Computed values

Compound	Space group	Case	experimental value	Functional	Remark	Result
TiP-type ZrAs	P63/mmc	-	-	PBEsol	-	density of states within about 0.4 eV of the Fermi level 0.333 states/eV per atom
SnGe	P3m1	-	-	revPBE+D3(BJ)	-	density of states within about 0.4 eV of the Fermi level 0.121 states/eV per atom
CuInAlO₄	R3m, no. 160	neutral vacant O site (Vac_{O}) (next to 1 Cu and 3 In), 28-atom supercell	-	BLYP	-	density of states within about 0.4 eV of the Fermi level 0.301 states/eV per atom; spin polarisation near the Fermi level -49.44 %; net spin moment of the cell 3.925 μB; largest spin moment on one atom 0.639 μB
LaCoNi₄	Cmmm, no. 65	-	-	r2SCAN	-	density of states within about 0.4 eV of the Fermi level 0.809 states/eV per atom; spin polarisation near the Fermi level -60.65 %; largest spin moment on one atom 1.781 μB
VTaC₂	R3̄m, no. 166	Ta-site W (W_{Ta}), sublattice concentration 1/7	-	LDA	-	density of states within about 0.4 eV of the Fermi level 0.424 states/eV per atom
HfSn₂STe₃Se₂	-	2D form	-	PBE	-	density of states within about 0.4 eV of the Fermi level 0.244 states/eV per atom
SnSi4CGe4	Cm	neutral Si vacancy (site 4 of 4), 30-atom cell	-	BLYP	-	density of states within about 0.4 eV of the Fermi level 0.240 states/eV per atom
ordered Zn₀.₅Cd₀.₅O	P4/mmm, no. 123	-	-	PBE	doubtful	density of states within about 0.4 eV of the Fermi level 0.043 states/eV per atom
Mo₃ReS₈	Pmm2, no. 25	neutral vacant Mo site (Vac_{Mo}) (site 3 of 3), 24-atom supercell	-	rev-vdW-DF2	-	density of states within about 0.4 eV of the Fermi level 0.618 states/eV per atom
RuO2	P42/mnm	-	plasma energy = 5.22 eV (Drude term of Drude-Lorentz fit, bulk), plasma energy = 3.16 eV (in the basal plane, for light polarised along a, at 10 K and at room temperature, from optical reflectivity, on a single crystal)	PBEsol	-	density of states within about 0.4 eV of the Fermi level 0.638 states/eV per atom; Drude plasma energy (mean over directions) 3.639 eV; Drude plasma energy (in the basal plane) 3.635 eV; Drude plasma energy (along c) 3.648 eV; resistivity times mean free path, ρλ (mean over directions) 11.72 10⁻¹⁶ Ω m²; resistivity times mean free path, ρλ (in the basal plane) 12.05 10⁻¹⁶ Ω m²
Ta₂NbN₃	P6̄, no. 174	N-site O (O_{N}), sublattice concentration 1/18	-	PBE	-	density of states within about 0.4 eV of the Fermi level 0.172 states/eV per atom
anti-NiAs-type NbN	-	neutral N self-interstitial (Nᵢ), 36-atom supercell	-	r2SCAN	-	density of states within about 0.4 eV of the Fermi level 0.182 states/eV per atom
HfTaSi	Amm2, no. 38	-	-	WC	doubtful: the average over energy may be far from the value at the Fermi level itself, and can even change the other way	density of states within about 0.4 eV of the Fermi level 0.649 states/eV per atom
Ti₃CN₂	P3̄m1, no. 164	-	-	AM05	-	density of states within about 0.4 eV of the Fermi level 0.370 states/eV per atom
SnGeSi	P3m1, no. 156	neutral O in an interstitial position (Oᵢ), 24-atom supercell	-	LDA	doubtful	density of states within about 0.4 eV of the Fermi level 0.059 states/eV per atom
CuAl	P6̄m2, no. 187	-	-	AM05	-	density of states within about 0.4 eV of the Fermi level 0.254 states/eV per atom